DFT results

Experimentally, GaZr2 (I4/mcm) has a = 6.712, c = 5.443 Å (CuAl2 type). tetragonal GaZr<sub>2</sub> in I4/mcm was studied in HSEsol, where its cell length a equals 6.644 angstrom and its cell parameter along the c axis equals 5.390 angstrom.
In the lab, PrScO3 (Pnma) shows a = 5.78, b = 8.024, c = 5.607 Å (orthorhombic perovskite, Pnma setting, powder X-ray diffraction, on the paper's own axes). perovskite praseodymium scandium oxide was studied in B3LYP, where its cell length a equals 5.858 angstrom, its unit-cell edge length b equals 8.119 angstrom and its cell parameter along the c axis equals 5.652 angstrom.
In experiments on ZnMn2O4 (I41/amd), a = 8.087 Å (tetragonally distorted spinel, 298 K, face-centred pseudo-cubic cell). Within HSE06, tetragonal ZnMn<sub>2</sub>O<sub>4</sub> (zinc manganese oxide) in I4<sub>1</sub>/amd is found to have a cell length a of 5.701 angstrom and a cell parameter along the c axis of 9.312 angstrom.
Measurements on Rh2S3 (Pbcn) find a = 8.462, b = 5.985, c = 6.138 Å (diffraction, on the paper's own axes). Within revPBE+D3, bowieite (dirhodium trisulfide) is found to have a cell length a of 8.401 angstrom, a unit-cell edge length b of 5.951 angstrom and a cell parameter along the c axis of 6.086 angstrom.
As measured, ZnSb (Pbca) has a = 6.218, b = 7.741, c = 8.115 Å (diffraction, on the paper's own axes). orthorhombic zinc monoantimonide in Pbca was studied in MS2, where its cell length a equals 6.140 angstrom, its unit-cell edge length b equals 7.663 angstrom and its cell parameter along the c axis equals 8.054 angstrom.
When Be2C (Fm-3m) is measured, a = 4.33 Å (CaF2 type). antifluorite diberyllium carbide was studied in PBE+D3, where its cell length a equals 4.274 angstrom.
Experiment gives As2S3 (P21/c) a = 4.22, b = 9.57, c = 11.46 Å (monoclinic layered orpiment, powder XRD, on the paper's own axes). orpiment (diarsenic trisulfide) was studied in optB86b-vdW, where its cell length a equals 4.135 angstrom, its unit-cell edge length b equals 9.545 angstrom, its cell parameter along the c axis equals 12.271 angstrom and its beta equals 109.26 °.
Experimentally, ZnErCsSe3 (Cmcm) has a = 4.117, b = 15.816, c = 10.857 Å (153 K, diffraction, on the paper's own axes). Within r²SCANh, orthorhombic ZnErCsSe<sub>3</sub> in Cmcm is found to have a cell length a of 4.122 angstrom, a unit-cell edge length b of 16.063 angstrom and a cell parameter along the c axis of 10.870 angstrom.
Experimentally, BiFeO3 (R3c) has a = 5.578, c = 13.868 Å (rhombohedrally distorted perovskite, hexagonal setting). rhombohedral bismuth iron oxide was studied in vdW-DF3-opt2, where its cell length a equals 5.578 angstrom and its cell parameter along the c axis equals 13.720 angstrom.
When SrClF (P4/nmm) is measured, a = 4.126 Å (PbFCl type). matlockite-type strontium fluoride chloride was studied in optB88-vdW, where its cell length a equals 4.121 angstrom and its cell parameter along the c axis equals 6.981 angstrom.
In experiments on Cu2CeSi2 (I4/mmm), a = 4.103, c = 9.926 Å (ThCr2Si2 type, polycrystal, cast sample, <200 ppm Fe, X-ray Guinier powder). Within r²SCAN+D4, tetragonal Cu<sub>2</sub>CeSi<sub>2</sub> in I4/mmm is found to have a cell length a of 4.048 angstrom and a cell parameter along the c axis of 9.890 angstrom.
Experiment gives RbYTe2O6 (Pnma) a = 13.728, b = 6.041, c = 8.632 Å (298 K, diffraction, on the paper's own axes). Within MS2, orthorhombic RbYTe<sub>2</sub>O<sub>6</sub> in Pnma is found to have a cell length a of 13.768 angstrom, a unit-cell edge length b of 6.043 angstrom and a cell parameter along the c axis of 8.742 angstrom.
Experiment gives S (R-3) a = 10.818, c = 4.28 Å. Within revPBE+D3, rhombohedral elemental sulfur is found to have a cell length a of 10.470 angstrom and a cell parameter along the c axis of 3.970 angstrom.
Measurements on C (Fd-3m) find a = 3.567 Å (diamond, cF8, 298 K). cubic C (carbon) in Fd-3m was studied in optB86b-vdW, where its cell length a equals 3.568 angstrom.
When Cs4PbBr6 (R-3c) is measured, a = 13.695, c = 17.303 Å (single crystal, single-crystal X-ray diffraction). Within r²SCANh, zero-dimensional perovskite tetracesium lead hexabromide is found to have a cell length a of 13.827 angstrom and a cell parameter along the c axis of 17.420 angstrom.
Measurements on ZnS (F-43m) find a = 5.41 Å (quoted from Landolt-Börnstein). Within HSE06, zinc-blende ZnS in F-43m is found to have a cell length a of 5.426 angstrom.
In experiments on CdCr2Se4 (Fd-3m), a = 10.721 Å (spinel). cadmium selenochromite spinel was studied in BLYP, where its cell length a equals 11.071 angstrom.
Measurements on K3GdF6 (P21/c) find a = 6.376, b = 6.592 Å (single crystal, single-crystal X-ray diffraction, on the paper's own axes). Within revPBE+D3, K3GdF6 in P21/c is found to have a cell length a of 6.442 angstrom, a unit-cell edge length b of 6.698 angstrom, a cell parameter along the c axis of 11.144 angstrom and a beta of 124.37 °.
When Bi12GeO20 (I23) is measured, a = 10.146 Å (body-centred cubic). sillenite Bi<sub>12</sub>GeO<sub>20</sub> was studied in PBEsol, where its cell length a equals 10.122 angstrom.
As measured, ZrO2 (Fm-3m) has a = 5.117 Å (cubic fluorite). Within BLYP, cubic ZrO2 in Fm-3m is found to have a cell length a of 5.165 angstrom.
Experimentally, Rh2MnGe (Fm-3m) has a = 5.993 Å (L21, 298 K). Within r²SCAN+rVV10, Heusler Rh2MnGe in Fm-3m is found to have a cell length a of 6.016 angstrom.
Experimentally, LiCuVO4 (Imma) has a = 5.652, b = 5.81, c = 8.75 Å (diffraction, on the paper's own axes). distorted inverse spinel lithium copper vanadate was studied in PBE+D3, where its cell length a equals 5.656 angstrom, its unit-cell edge length b equals 5.749 angstrom and its cell parameter along the c axis equals 8.792 angstrom.
Experiment gives Sn3Ce (Pm-3m) a = 4.721 Å (powder, graphical extrapolation to 293 K, X-ray diffraction). Within rVV10, cubic Sn<sub>3</sub>Ce in Pm-3m is found to have a cell length a of 4.779 angstrom.
In the lab, Rh2Y (Fd-3m) shows a = 7.459 Å (diffraction). cubic Laves phase Rh<sub>2</sub>Y was studied in RPBE, where its cell length a equals 7.603 angstrom.
In the lab, NaBa4Sb3O12 (Im-3m) shows a = 8.278 Å (298 K, diffraction). NaBa4Sb3O12 in Im-3m was studied in HSE06, where its cell length a equals 8.288 angstrom.
monoclinic Co<sub>2</sub>Na<sub>7</sub>O<sub>6</sub> in C2/c was studied in r²SCANh, where its cell length a equals 14.448 angstrom, its unit-cell edge length b equals 5.712 angstrom, its cell parameter along the c axis equals 10.499 angstrom and its beta equals 105.42 °.
Experiment gives K2Si4O9 (P63/m) a = 6.612, c = 9.51 Å (high-pressure phase K2SiSi3O9). Within AM05, K2Si4O9 in P63/m is found to have a cell length a of 6.652 angstrom and a cell parameter along the c axis of 9.587 angstrom.
Within BEEF-vdW, Fe2CoGa in F-43m is found to have a cell length a of 5.777 angstrom.
When MnPtGa (P63/mmc) is measured, a = 4.334, c = 5.583 Å (single crystal, 300 K, single-crystal X-ray diffraction). hexagonal MnPtGa in P63/mmc was studied in PBE, where its cell length a equals 4.344 angstrom and its cell parameter along the c axis equals 5.531 angstrom.
Within PBE+D3, Ba2CuTeO6 in C2/m is found to have a cell length a of 10.396 angstrom, a unit-cell edge length b of 5.710 angstrom, a cell parameter along the c axis of 10.189 angstrom and a beta of 106.95 °.
Measurements on AlO(OH) (Pnma) find a = 9.425, b = 2.845, c = 4.401 Å (diffraction, on the paper's own axes). diaspore (aluminum oxide hydroxide) in Pnma was studied in r²SCAN+rVV10, where its cell length a equals 9.398 angstrom, its unit-cell edge length b equals 2.837 angstrom and its cell parameter along the c axis equals 4.379 angstrom.
Experimentally, GdAlO3 (Pnma) has a = 5.305, b = 7.449, c = 5.254 Å (295 K, diffraction, on the paper's own axes). orthorhombic gadolinium orthoaluminate was studied in vdW-DF3-opt2, where its cell length a equals 5.324 angstrom, its unit-cell edge length b equals 7.458 angstrom and its cell parameter along the c axis equals 5.254 angstrom.